crystal  symmetry  case  observed  method  remark  highest optical phonon frequency at Γ [cm⁻¹]
zinc-blende ZnO  -  -1.5% (111) biaxial strain  ZnO (P63mc): highest zone-centre phonon = 552 cm⁻¹ (the silent B1 mode, at 10 K, by inelastic neutron scattering, on a single crystal)  PET-OMat-S (machine-learned potential)  without LO-TO splitting  378
CdS  No. 186  -  CdS (F-43m): highest zone-centre phonon = 246 cm⁻¹ (film, 4.1 nm, 100 K, in situ resonant Raman)  PBEsol  without LO-TO splitting  297
GaBNP  No. 156  -  -  PBEsol  without LO-TO splitting  884
6H-SiC  -  -  SiC (3C (zinc blende), F-43m): highest zone-centre phonon = 797.5 cm⁻¹ (292 K, FTIR reflectance)  PET-OMAD-S (machine-learned potential)  without LO-TO splitting  910